According to DFT-PBEsol, tetragonal Pb₄PtSe₂Te₃ (space group I4mm, no. 107) has a cell volume per atom of 28.3 Å3/atom.

At the CHGNet 0.3.0 (machine-learned potential) level, IrF4 (space group Fdd2) (remark: doubtful: it relaxed to a cell whose proportions differ from the given one's by over 8%) shows a cell volume per atom of 14.2 Å3/atom.

At the DFT-r2SCAN level, CrB-type VB (-1.5% [100] uniaxial strain) shows a cell volume per atom of 8.9 Å3/atom. In experiments on unstrained VB (Cmcm), the volume is 9.43 Å³/atom (diffraction).

According to MACE-MPA-0 (machine-learned potential), VMnGaC (space group P63mc) has a cell volume per atom of 11.4 Å3/atom.

At the HSE06+D3 level, fcc Ar (space group Fm3̄m, no. 225) shows a cell volume per atom of 43.6 Å3/atom.

At the rev-vdW-DF2 level, 2H-WTe₂ shows a cell volume per atom of 25.6 Å3/atom.

According to HSE06+D3(BJ), orthorhombic C₁₂H₁₄Ru (space group P2₁2₁2₁, no. 19) (under 1.5 GPa) has a cell volume per atom of 7.7 Å3/atom. In the lab, C12H14Ru (P212121) at ambient pressure shows a volume of 8.68 Å³/atom (100 K, diffraction).

According to DFT-PBEsol, rhombohedral Ta-Mo compound Ta₃Mo₄ (space group R3m, no. 160) has a cell volume per atom of 16.2 Å3/atom.